When Ag2BrCl (Cmmm, No. 65) (lattice parameters set to Na2BrCl values) is calculated with hybrid DFT (HSE06), the calculated Eg is 2.75 eV.
When CaAg3Al2 (Cmmm) is calculated with hybrid DFT (HSE06), the cell volume per atom is 19.9 Å³ per atom.
When TaVIr6Al4 (I4/mmm, No. 139) is calculated with r2SCAN+D3(BJ)-ATM, the density of states N(E) averaged over approximately EF ± 0.4 eV is 0.348 states/eV per atom and the ΔH_mix relative to TaIr3Al2 (P4/mmm) and VIr3Al2 (P4/mmm) is -4.777 meV/atom.
Experimentally, Ti2Ga (P63/mmc) has a formation enthalpy of -117 kJ/mol (powder, 298 K, direct synthesis calorimetry). When Ti2Ga (I4/mmm, No. 139) is calculated with PET-OMAD-S (machine-learned potential), the E_f is -0.37 eV per atom.